Task: estimate the rVV10 result for trigonal PtSnS₂Se₂ (space group P-3m1) (+2% biaxial strain parallel to (0001)).
Answer: frequency of the lowest Γ-point optical mode (negative values denote imaginary frequencies) 33.58 cm-1

Q: What does r²SCAN give for orthorhombic SnGe₇ (space group Pmm2)?
A: The mean atomic volume is 24 Å³ per atom.

Task: estimate the r²SCAN result for triclinic BiAg₂NaBr₄Cl₂ (space group P1).
Answer: εs 12

Task: estimate the PBEsol result for rhombohedral Zn₅S₄Se (space group R3m).
Answer: mean atomic volume 20 Å³ per atom

Task: estimate the WC result for trigonal LaSr (space group P-3m1).
Answer: DOS within ~0.2 eV of EF 1.501 states/eV per atom

Q: What does r²SCAN give for orthorhombic Ir₅Mo (space group Cmmm) (16 GPa)?
A: The unit cell dimension a is 3.809 Å, the b lattice parameter is 11.38 Å, the c-axis lattice parameter is 3.822 Å, the D_calc is 21.19 g/cm³, the mean nearest-neighbor separation is 2.658 Å and the minimum first-shell distance around Ir is 2.645 Å.

Q: What does SCAN give for Ir3Ga (space group P4/mmm) (remark: doubtful: it includes the strain energy of another functional's geometry)?
A: The E_form is -0.1 eV atom⁻¹.

Q: What does LDA+U give for trigonal ZnCdMgO₃ (space group P3m1) (remark: doubtful)?
A: The average high-frequency dielectric constant is 5.212 and the directionally averaged long-wavelength refractive index is 2.283.

Task: estimate the HSE12s result for cubic MoW₃ (space group Pm-3n) (remark: doubtful).
Answer: DOS within ~0.2 eV of EF 0.236 states/eV per atom

Task: estimate the HISS+SOC result for monoclinic Mg₃SSeTe (space group Cm).
Answer: effective mass of electrons 0.23 m₀

Task: estimate the PBEsol result for orthorhombic AuRb₂CsF₄ (space group Imm2).
Answer: E_form -2.0 eV atom⁻¹

Task: estimate the HSEsol result for rhombohedral NbAs (space group R3m) (at the lattice parameters of ZrAs).
Answer: calculated VBM–CBM gap 0.0 eV
Experimentally, unstrained NbAs (I41md) has a band gap of 0 eV (metallic, no gap).

Q: What does r²SCAN give for HgNi (space group Pm-3m) (-2.25% biaxial strain in the (001) plane, other dimensions held)?
A: The DOS within ~0.2 eV of EF is 0.556 states/eV per atom, the average vF is 5.984 10⁵ m/s, the total energy per atom referenced to zero strain is 14.43 meV/atom and the mean biaxial stress (tension positive) is -7.383 GPa.

Task: estimate the SevenNet-l3i5+D3(BJ) (machine-learned potential) result for orthorhombic InS (space group Fmm2).
Answer: E_form -0.6 eV atom⁻¹
Experiment gives InS (Pnnm) a formation enthalpy of -0.7286 eV/atom (298 K).

Q: What does PBEsol give for tetragonal Cd₅SSe₄ (space group I-4)?
A: The effective mass of electrons is 0.06 m₀.

Q: What does r²SCAN give for tetragonal Na₂SeO₄ (space group I-42m) (remark: without LO-TO splitting)?
A: The ω_max(Γ) is 870 cm-1.

Task: estimate the PET-OMAD-S (machine-learned potential) result for cubic GaCuPtMg (space group F-43m).
Answer: frequency of the lowest Γ-point optical mode (negative values denote imaginary frequencies) 88.52 cm-1

Q: What does MACE-MPA-0 (machine-learned potential) give for tetragonal PtSr₃O₄ (space group I4/mmm) (remark: without LO-TO splitting)?
A: The ω_max(Γ) is 583 cm-1.

Task: estimate the LDA result for orthorhombic Zn₃Cd₂MgTe₆ (space group Pmm2).
Answer: calculated lowest direct band-gap energy E_dir 0.996 eV

Task: estimate the B3PW91 result for trigonal Zn₃Pb₃Se₅Te (space group P3m1).
Answer: calculated VBM–CBM gap 1.6 eV

Q: What does PBEsol+SOC give for MnCo2Zn4 (space group R-3m)?
A: The DOS within ~0.2 eV of EF is 0.555 states/eV per atom, the maximum spin magnetic moment on a single atom is 3.109 μ_B and the maximum absolute m_orb over all atomic sites is 0.020 μ_B.

Q: What does GW (G0W0 from HSE06) give for rhombohedral Mg₂BaSb₂O₈ (space group R-3)?
A: The calculated lowest direct band-gap energy E_dir is 5.128 eV.

Task: estimate the HSE06 result for trigonal Pt₃NbS₈ (space group P-3m1).
Answer: DOS within ~0.4 eV of EF 0.271 states/eV per atom

Task: estimate the HSE06 result for tetragonal Hf₂Ge (space group I4/mcm).
Answer: DOS within ~0.4 eV of EF 0.328 states/eV per atom

Task: estimate the r²SCAN result for trigonal MgGeN₂ (space group P3m1).
Answer: unit cell dimension a 3.209 Å, c-axis lattice parameter 5.352 Å, D_calc 4.348 g/cm³ and mean nearest-neighbor separation 1.873 Å
In experiments on MgGeN2 (Pna21), the density is 4.41 g/cm³ (X-ray density, X-ray powder diffraction).

Q: What does r²SCAN give for cubic Al₂FeMn (space group Fm-3m)?
A: The net spin moment is 1.4 μB per atom.
As measured, Al2FeMn (alloy, Pm-3m) has a saturation moment per atom of 0.4725 μB (5 K, vibrating sample magnetometry).

Q: What does MACE-MPA-0 (machine-learned potential) give for tetragonal Mg₃BN₃ (space group P4/mmm) (+2% biaxial strain parallel to (001))?
A: The total energy per atom referenced to zero strain is 5.249 meV/atom and the mean biaxial stress (tension positive) is 3.785 GPa.

Task: estimate the PET-OMat-S (machine-learned potential) result for trigonal AlNaS₂ (space group P-3m1) (remark: without LO-TO splitting).
Answer: ω_max(Γ) 441 cm-1

Task: estimate the PBEsol result for cubic TaAlBa₂O₆ (space group Fm-3m).
Answer: E_form -3.1 eV atom⁻¹

Q: What does LDA give for cubic CaF₂ (space group Fm-3m)?
A: The mean atomic volume is 13 Å³ per atom.
As measured, it has a volume of 13.50 Å³/atom (100 K, diffraction).

Q: What does HSE06 give for orthorhombic HfPb₂OS₃ (space group Immm) (at the lattice parameters of Ba₂HfOS₃)?
A: The mean nearest-neighbor separation is 2.580 Å and the average distance from the Pb site to its 9 nearest neighbors is 3.274 Å.

Q: What does HSE06 give for monoclinic Zn₂CaP (space group Cm) (at the lattice parameters of CaAu₂P)?
A: The calculated VBM–CBM gap is 0.0 eV.